WC predicts that HfNbGe2Si2 (C2) (+1% uniaxial strain along [010]) has a D(E) averaged from about 0.2 eV below to about 0.2 eV above EF of 0.295 states/eV per atom.
B3LYP predicts that tetragonal Al3As2Sb (I-4m2, tetragonal) (+1% biaxial strain in the (001) plane) has a theoretical Eg^dir of 2.395 eV.
PBEsol gives Pb6S5Se (C2/m) (-1.5% biaxial strain in the (001) plane) an energy difference ΔE with respect to the unstrained lattice of 3.535 meV per atom and a ⟨σ∥⟩ (tension positive) of -1.413 GPa.
SevenNet-l3i5+D3(BJ) (machine-learned potential) predicts that tetragonal Sr2ZrSnO6 (I4/m, tetragonal) has a relative energy E_rel (reference: Amm2 structure) of -52.18 meV per atom.
SevenNet-l3i5 (machine-learned potential) predicts that hexagonal Zn4Ga2O7 (P63/mmc, hexagonal) has a V/N of 11.7 Å3/atom.
PBE predicts that trigonal S (sulfur) (P3121, trigonal) (remark: doubtful: it relaxed to a cell whose proportions differ from the given one's by over 8%) has an elastic stiffness c33 of 106.1 GPa, an elastic stiffness c44 of 5.15 GPa, a Poisson's ratio (Hill) of 0.252, an aggregate compressional wave velocity VP of 3.159 km s⁻¹, an isotropic aggregate VS of 1.819 km s⁻¹ and a Debye temperature from elastic constants of 197.4 K. In experiments on S (Fddd), the Debye temperature is 188 K (with the velocities taken at room temperature, from ultrasonic velocities, on a single crystal). In experiments on S (amorphous, glassy), the Poisson's ratio is 0.379 (273 K).
PBE predicts that rhombohedral LaGaAl2O6 (R3, rhombohedral) has a Debye temperature from elastic constants of 572.2 K.
PBE predicts that trigonal Sc2Ge2Se5 (P-3m1, trigonal) has a conduction-band effective mass of 0.24 m0.
LAK gives rock salt aluminum arsenide a V/N of 18.4 Å3/atom. Experimentally, AlAs (F-43m) has a volume of 22.67 Å³/atom (diffraction).
PBEsol gives hexagonal KZnSb (P63mc, hexagonal) a theoretical energy gap of 0.30 eV.
LDA predicts that rock salt silver fluoride (+2.4% uniaxial strain along [001], other dimensions held) has a mean nearest-neighbor separation of 2.394 Å, a shortest bond length from F to its first coordination sphere of 2.394 Å and a largest F–ligand distance in the first coordination shell of 2.451 Å.
r2SCAN gives tetragonal In6AlP5As2 (I4mm, tetragonal) a ΔHf of -0.12 eV per atom.
SevenNet-l3i5 (machine-learned potential) predicts that ZnMn2Te4 (Fd-3m) (+1.6% biaxial strain in the (110) plane) has a V/N of 27.9 Å3/atom.
TASK gives hexagonal WMoSe2Te2 (P-6m2, hexagonal) (+1% uniaxial strain along [11-20]) a theoretical energy gap of 0.71 eV.
PBEsol predicts that HfTi7N8 (P2/m) has a V/N of 9.6 Å3/atom.
PBE gives orthorhombic Hf2SiGe (Pmmm, orthorhombic) a density ρ of 10.36 g cm⁻³, a mean nearest-neighbor separation of 2.729 Å, a lattice parameter along the a axis of 3.794 Å, a lattice parameter b of 3.925 Å, a unit-cell parameter c of 4.929 Å and a mean distance d_avg of the 12 nearest atoms from the Hf site of 2.996 Å.